Crystal  Symmetry  Case  Method  Remark  Result  experiment
cubic Mg$_2$GeSe$_4$  Fd$\bar{3}$m  biaxially strained by -0.75% in the (001) plane  DFT (r2SCAN)  -  density 4.540 g/cm³; average nearest-neighbour interatomic distance 2.483 angstrom; shortest Mg–neighbor distance in the first coordination shell 2.676 angstrom; first-shell Mg bond distance (max.) 2.694 angstrom; out-of-plane strain ε$_⊥$ for the (001) orientation 0.812 %  -
orthorhombic Zn$_3$Ni$_2$CoIr$_3$Y$_6$  Imm2  uniaxially strained by -0.75% along [001]  DFT (PBEsol)  -  volume 18.6 Å^3/atom  -
monoclinic Zr$_2$TiHfO$_2$  Pm  Pm ordering, 46% unlike pairs  DFT (LDA)  -  density of electronic states g(E) within roughly 0.4 eV on either side of the Fermi level 0.399 states/eV per atom  -
GaB2NP2  P3m1  -  SOGGA  doubtful  average electron effective mass 0.24 m_0  -
Ba3Mg6Pt3Ag2Au  Fmm2  -3% biaxial strain in the (010) plane  DFT (PBEsol)  doubtful: the average over energy may be far from the value at the Fermi level itself, and can even change the other way  density of electronic states g(E) within roughly 0.4 eV on either side of the Fermi level 0.436 states/eV per atom  -
rock-salt InP  Fm$\bar{3}$m  uniaxially strained by +1.6% along [110]  WC  -  density of electronic states g(E) within roughly 0.2 eV on either side of the Fermi level 0.552 states/eV per atom; ⟨v$_F$⟩ 7.273 10⁵ m/s  -
monoclinic AlYCl$_6$  C2  -  PBEsol0  -  computed direct band gap 6.699 eV  -
chalcopyrite InCuS$_2$  -  -  r2SCAN+D3(BJ)  doubtful: it includes the strain energy of another functional's geometry  ΔE$_f$ -0.68 eV per atom  formation enthalpy -0.574 eV per atom (give or take 0.034, from 902 to 1,110 K, by Knudsen-cell mass spectrometry)
SrMoS3  Pm-3m  at 4.5 GPa  DFT (LDA)  -  volume 19.8 Å^3/atom  -
cubic Ce$_2$CaO$_4$  Fd$\bar{3}$m  -  DFT (r2SCAN)  -  maximum atom-resolved spin moment 0.961 μB  -
tetragonal Ag$_2$ScO$_4$  I4$_1$/a  biaxially strained by -1% in the (001) plane  DFT (r2SCAN)  -  a 5.687 angstrom; cell parameter along the c axis 9.896 angstrom; density 6.739 g/cm³; average nearest-neighbour interatomic distance 2.074 angstrom; shortest O–neighbor distance in the first coordination shell 2.054 angstrom; first-shell O bond distance (max.) 2.343 angstrom  -
La2Zn5Sn3  P-4m2  -  hybrid DFT (HSE06)  -  ΔE$_f$ -0.34 eV per atom  -
cubic AlRuSr$_2$O$_6$  Fm$\bar{3}$m  biaxially strained by +2% in the (001) plane  BEEF-vdW  not the ground state  total magnetic moment per atom 0.30 μB/atom  -
orthorhombic Pb$_2$MgCaP$_4$  Aem2  -  DFT (r2SCAN)  -  computed band gap E$_g$ 0.15 eV  -
tetragonal LiCu$_3$Au$_4$  I4/mmm  -  MACE-MPA-0 (machine-learned potential)  -  volume 15.1 Å^3/atom  -
triclinic C$_4$H$_6$N$_4$O$_3$S$_2$  P$\bar{1}$  pressure: 3 GPa  rVV10  -  volume 9.4 Å^3/atom  C4H6N4O3S2 (P-1) at ambient pressure: volume 10.81 Å³/atom (100 K, diffraction)
cubic InLiCs$_2$Cl$_6$  Fm$\bar{3}$m  -  WC  -  computed direct band gap 2.783 eV  -
triclinic C$_{22}$H$_{18}$O$_2$  P$\bar{1}$  pressure: 1 GPa  rVV10  doubtful  harmonic mean of the directional hole effective masses 3.372 m_0  -
tetragonal Ni$_9$FeZr$_2$  P4/mmm  -  DFT (PBEsol)  without LO-TO splitting  top zone-centre optical mode 275 cm^-1  -
rhombohedral VN$_2$S$_6$  R3  -  rev-vdW-DF2  -  density of electronic states g(E) within roughly 0.2 eV on either side of the Fermi level 0.433 states/eV per atom  -
HgGa4As4S  R3m  +1.2% biaxial strain in the (10-10) plane  hybrid DFT (HSE06)  -  computed band gap E$_g$ 0.93 eV  -
trigonal WAlLaO$_6$  P312  -  PET-OMat-S (machine-learned potential)  -  lowest optical phonon frequency at Γ (imaginary shown as negative) 105.1 cm^-1  -
Sc5Co4Sn  P4/mmm  -  LDA (VWN)  -  density of electronic states g(E) within roughly 0.2 eV on either side of the Fermi level 0.577 states/eV per atom; maximum atom-resolved spin moment 0.000 μB  -
tetragonal Tb$_2$Ba$_3$O$_5$Cl$_2$  I4/mmm  biaxially strained by +1.2% in the (110) plane  HSEsol  doubtful: the k-points may have missed a band edge, or a crossing of bands  computed band gap E$_g$ 3.38 eV  -